crystal	symmetry	system	lab value	functional	remark	result
triclinic SnHf₃Cd₄O₁₂	P1̄	under uniaxial strain of +1.5% in the [001] direction	-	r2SCAN	-	mean atomic volume 12.4 A^3/atom
orthorhombic Ga₂Pt₄TiMg	Amm2	-	-	PBEsol+DMFT	-	largest long-lived d-shell local moment in the paramagnetic state 0.235 μ_B; largest instantaneous d-shell magnetic moment 1.574 μ_B; quasiparticle mass enhancement 1/Z 1.132
trigonal Sn₄Ni₅Co₃	P3m1	-	-	PBEsol	-	density of states N(E) averaged over approximately E_F ± 0.4 eV 0.912 states/eV per atom; spin polarization P close to the Fermi level -14.93 %; largest single-site spin moment (m_max) 0.611 μ_B
rhombohedral Bi₂FeSrO₆	R3	under uniaxial strain of +3% in the [0001] direction	-	MS1	-	largest single-site spin moment (m_max) 4.047 μ_B
tetragonal CoIrTi₆	I4/mmm	shear strain of +2.25% between the [110] and [001] directions	-	MACE-MPA-0 (machine-learned potential)	-	E_strain 1.824 meV atom⁻¹; shearing stress 1.667 GPa
trigonal NiPt₂PdGe₂	P3m1	under uniaxial strain of -1.5% in the [11̄00] direction	-	r2SCAN	-	lattice constant a 3.970 Å; c 6.540 Å; mass per unit volume 12.89 g/cm³; mean NN distance 2.436 Å; smallest first-neighbour distance of platinum 2.461 Å; d_max from Pt to its first coordination shell 3.013 Å
hexagonal ZnAu₅	P6̄2m	-	-	TM	-	density of states N(E) averaged over approximately E_F ± 0.2 eV 0.281 states/eV per atom
Ba4Zr3S10	I4/mmm	-	-	PBE0+SOC	-	calculated band gap E_g 1.87 eV
trigonal Al₆N₄PAs	P3m1	keeping the Ga₆N₄PAs lattice	-	LDA	-	density of states N(E) averaged over approximately E_F ± 0.4 eV 0.100 states/eV per atom
rhombohedral Ni₃Cu₃C₂	R32	-	-	PBEsol	-	enthalpy of formation 0.27 eV per atom
Cd2Zn2SSe3	R3m	-	-	Stillinger-Weber (force field)	-	G_VRH 32.63 GPa; VRH-averaged elastic modulus E 83.77 GPa; elastic stiffness c11 115.3 GPa; elastic stiffness c12 45.25 GPa; elastic stiffness c13 37.78 GPa; elastic stiffness c33 109.3 GPa
Co2Pt2NiAl	C2/m	-1.5% uniaxial strain along [001]	-	r2SCAN	doubtful: the cells may be in different spin or electronic states, so their differences needn't come from the stated change	density of states N(E) averaged over approximately E_F ± 0.2 eV 0.684 states/eV per atom; spin polarization P close to the Fermi level -49.58 %; largest single-site spin moment (m_max) 1.833 μ_B
C2H5Cl	P21/c	-	volume = 11.05 Å³/atom (120 K, diffraction)	r2SCAN+D3(BJ)	-	mean atomic volume 10.2 A^3/atom
triclinic C₈H₁₂N₄	P1̄	at a pressure of 0.5 GPa	-	DD-r2SCANH	-	calculated band gap E_g 7.23 eV
cubic InCa	Pm3̄m	keeping the CaLi lattice	-	HSE06	doubtful	Poisson's ratio (Hill) 0.165
tetragonal Be₄CsP₃	P4/mmm	-	-	r2SCAN	-	enthalpy of formation -0.46 eV per atom